| crystal | space group | system | functional | mean atomic volume [A^3/atom] | experimental value |
|---|---|---|---|---|---|
| Lu$_{x}$Y$_{1-x}$NiO$_{3}$ (x = 0.25) | Pnma | configurationally random alloy | r²SCAN+U | 11 | - |
| Cu$_{2}$Zn$_{0.5}$Mn$_{0.5}$SiS$_{4}$ | Pmn2$_{1}$ | configurationally random alloy | r2SCAN | 18 | - |
| Bi14PdBr16 | P-1 | - | r²SCAN+rVV10 | 34 | volume 35.04 Å³/atom (diffraction) |
| BiSbBr6 | C2 | - | r²SCAN+rVV10 | 34 | - |
| Ba$_{6}$IrO$_{2}$ | C2/c | - | r²SCAN+rVV10 | 43 | - |
| Fe$_{x}$Nb$_{1-x}$B (x = 0.5) | Cmcm | configurationally random alloy | r2SCAN | 10 | - |
| Ca$_{2}$RhSi | R3m | - | r²SCAN+rVV10 | 27 | - |
| PdSn$_{4}$ | Ccce | - | r2SCAN | 24 | volume 23.55 Å³/atom (diffraction) |
| InSbSeS$_{2}$ | P2$_{1}$/m | - | r²SCAN+rVV10 | 26 | - |
| Zn$_{x}$Mg$_{1-x}$GeP$_{2}$ (x = 0.625) | I-42d | configurationally random alloy | r2SCAN | 21 | - |
| (La$_{x}$Y$_{1-x}$)$_{2}$BiO$_{2}$ (x = 0.75) | I4/mmm | configurationally random alloy | r2SCAN | 23 | - |
| Ti$_{3}$Te$_{2}$Se$_{2}$ | C2/m | configurationally random alloy | r²SCAN+rVV10 | 22 | - |
| Cr$_{1.25}$W$_{3.75}$Si$_{3}$ | I4/mcm | configurationally random alloy | r2SCAN | 14 | - |
| Zr0.5Mg0.5 | P63/mmc | random alloy | r2SCAN | 23 | - |
| AlZr3N2 | P63/mmc | - | r2SCAN | 15 | - |
| Sb$_{2}$S$_{1.5}$Se$_{1.5}$ | Pnma | configurationally random alloy | r²SCAN+rVV10 | 26 | - |
| Co$_{2}$Mn$_{0.25}$Ta$_{0.75}$Al | Fm-3m | configurationally random alloy | r2SCAN | 13 | - |
| Hg0.486Cd0.514Te | F-43m | random alloy | r²SCAN+rVV10 | 35 | - |
| wollastonite (CaSiO$_{3}$) | P-1 | - | r2SCAN | 13 | volume 12.56 Å³/atom (diffraction) |
| Pb$_{x}$V$_{1-x}$O (x = 0.938) | P4/nmm | configurationally random alloy | r²SCAN+rVV10 | 19 | - |
| MnNb$_{4}$S$_{8}$ | P6$_{3}$/mmc | - | r2SCAN | 19 | volume 18.39 Å³/atom (diffraction) |
| (In$_{x}$Ga$_{1-x}$)$_{2}$O$_{3}$ (x = 0.104) | R-3c | configurationally random alloy | r2SCAN | 10 | - |
| RuAl$_{1-x}$Ga$_{x}$ (x = 0.5) | Pm-3m | configurationally random alloy | r2SCAN | 13 | - |
| Tl$_{3}$TcF$_{7}$ | Cm | - | r²SCAN+rVV10 | 19 | - |